Calculated properties

| Formula | Space group | Case | Theory | Remark | Result | lab value |
|---|---|---|---|---|---|---|
| MnPtSe$_{4}$ | P$\bar{1}$ | - | LDA | - | largest single-site spin moment (m$_{max}$) 3.077 Bohr magnetons | - |
| Mn2Ga2S5 | P-3m1 | - | r²SCAN+rVV10 | not the ground state | largest single-site spin moment (m$_{max}$) 4.474 Bohr magnetons | - |
| SrMn2NAs | Cmcm | on the lattice of CaMn2NAs | WC | - | largest single-site spin moment (m$_{max}$) 2.284 Bohr magnetons | - |
| V$_{6}$WO$_{12}$ | R$\bar{3}$ | - | MGGAC | - | largest single-site spin moment (m$_{max}$) 1.853 Bohr magnetons | - |
| FeAuF$_{6}$ | R$\bar{3}$ | - | vdW-DF-C09 | - | largest single-site spin moment (m$_{max}$) 3.690 Bohr magnetons | - |
| HgMn$_{3}$SeTe$_{3}$ | P3m1 | - | HSE06 | not the ground state | largest single-site spin moment (m$_{max}$) 4.691 Bohr magnetons | - |
| TiNbF6 | Fm-3m | - | mTASK | - | largest single-site spin moment (m$_{max}$) 1.725 Bohr magnetons | - |
| FrRuF6 | R-3 | - | MS-PBEl | - | largest single-site spin moment (m$_{max}$) 2.157 Bohr magnetons | - |
| Re3S3SeTe2 | Cm | - | HSE06+D3(BJ) | - | largest single-site spin moment (m$_{max}$) 0.531 Bohr magnetons | - |
| BaSrCrTaO$_{6}$ | F$\bar{4}$3m | 4 GPa | mTASK | not the ground state | largest single-site spin moment (m$_{max}$) 3.007 Bohr magnetons | - |
| K$_{2}$CrH$_{5}$ | P4/mmm | - | WC | - | largest single-site spin moment (m$_{max}$) 2.686 Bohr magnetons | - |
| AgScMnCl$_{6}$ | P312 | - | TASK | - | largest single-site spin moment (m$_{max}$) 4.629 Bohr magnetons | - |
| Cs2KMoBr4F2 | I4/mmm | - | HSE06 | doubtful: two programs disagree under PBEsol | largest single-site spin moment (m$_{max}$) 1.887 Bohr magnetons | - |
| MnZnS$_{2}$ | P$\bar{4}$m2 | same cell size and shape as MnZnSe$_{2}$ | r²SCAN | - | largest single-site spin moment (m$_{max}$) 4.133 Bohr magnetons | - |
| MgV$_{2}$Cl$_{6}$ | C2/m | - | optPBE-vdW | not the ground state | largest single-site spin moment (m$_{max}$) 2.637 Bohr magnetons | - |
| Sr2MnZnO2Se2 | Cm | on the lattice of Sr2MnZnO2S2 | r²SCANh | - | largest single-site spin moment (m$_{max}$) 3.940 Bohr magnetons | - |
| MoVTe$_{4}$ | P$\bar{6}$m2 | uniaxially strained by -1.5% along [1$\bar{1}$00] | r²SCAN | - | largest single-site spin moment (m$_{max}$) 1.206 Bohr magnetons | - |
| Eu$_{4}$Sb$_{2}$O | I4/mmm | - | HSE06 | - | largest single-site spin moment (m$_{max}$) 6.896 Bohr magnetons | - |
| ilmenite-type NaMnCl$_{3}$ | - | -3% equibiaxial strain in (11$\bar{2}$0) | r²SCAN+rVV10 | - | largest single-site spin moment (m$_{max}$) 4.566 Bohr magnetons | - |
| Li$_{2}$ScMnSe$_{4}$ | P2/m | - | M06-SX | - | largest single-site spin moment (m$_{max}$) 4.326 Bohr magnetons | - |
| EuC$_{2}$ | I4/mmm | biaxially strained by +3% in the (001) plane, cell otherwise fixed | PBEsol | - | largest single-site spin moment (m$_{max}$) 6.531 Bohr magnetons; ΔE vs. the undeformed cell 13.28 meV atom⁻¹; average in-plane stress (σ$_{xx}$ + σ$_{yy}$)/2 (tensile > 0) 4.222 GPa | - |
| CrAlCl$_{6}$ | R$\bar{3}$ | - | r²SCAN | - | largest single-site spin moment (m$_{max}$) 2.826 Bohr magnetons | - |
| MnZnCl$_{2}$ | C2/m | same cell size and shape as MnHgCl$_{2}$ | PBEsol+SOC | - | largest single-site spin moment (m$_{max}$) 4.352 Bohr magnetons; max. abs. orbital moment on a single atom 0.005 Bohr magnetons | - |
| LiFeZr2O6 | R3, #146 | - | HSE06 | - | largest single-site spin moment (m$_{max}$) 4.189 Bohr magnetons | - |
| BaIrPdO$_{6}$ | P312 | -0.8% equibiaxial strain in (0001) | MS1 | - | largest single-site spin moment (m$_{max}$) 1.400 Bohr magnetons; ΔE vs. the undeformed cell 1.397 meV atom⁻¹; average in-plane stress (σ$_{xx}$ + σ$_{yy}$)/2 (tensile > 0) -1.589 GPa | - |
| MgVI$_{4}$ | R$\bar{3}$m | uniaxially strained by +3.6% along [11$\bar{2}$0] | SCAN+rVV10 | - | largest single-site spin moment (m$_{max}$) 2.687 Bohr magnetons | - |
| GdScO$_{2}$ | R$\bar{3}$m | 12 GPa | PBEsol | - | largest single-site spin moment (m$_{max}$) 6.819 Bohr magnetons | - |
| L12 MnNi3 | Pm-3m | +2% uniaxial strain along [001], other dimensions held | HISS | - | largest single-site spin moment (m$_{max}$) 4.085 Bohr magnetons | unstrained MnNi3 (Pm-3m): ordered moment 3.15 μB (for Mn, atomically ordered alloy, approximate value) |
| CaInCrF$_{6}$ | P312 | same cell size and shape as CaInVF$_{6}$ | HSE06 | - | largest single-site spin moment (m$_{max}$) 2.592 Bohr magnetons | - |
| NaMnO$_{2}$ | P2/c | - | HSE06 | - | largest single-site spin moment (m$_{max}$) 3.441 Bohr magnetons | NaMnO2 (C2/m): ordered moment 2.92 μB (for Mn, neutron powder diffraction) |
| Rb2VCl3F | Immm | +1.6% uniaxial strain along [001] | PBEsol | not the ground state | largest single-site spin moment (m$_{max}$) 2.315 Bohr magnetons; ΔE vs. the undeformed cell 0.831 meV atom⁻¹; uniaxial stress (tension positive) 0.653 GPa | - |
| EuOH | R$\bar{3}$m | -1.5% equibiaxial strain in (0001) | HSE06 | - | largest single-site spin moment (m$_{max}$) 5.931 Bohr magnetons | - |